- elpasolite Br6Cs2NaY: r2SCAN cell volume per atom 36.4 Å^3/atom [measured: volume 36.12 Å³/atom (diffraction)]
- I6Na2Tc [No. 148]: r²SCAN+rVV10 density ρ 4.69 g/cm3, decomposition energy (negative if stable) 8 meV atom⁻¹, cohesion energy 2.72 eV per atom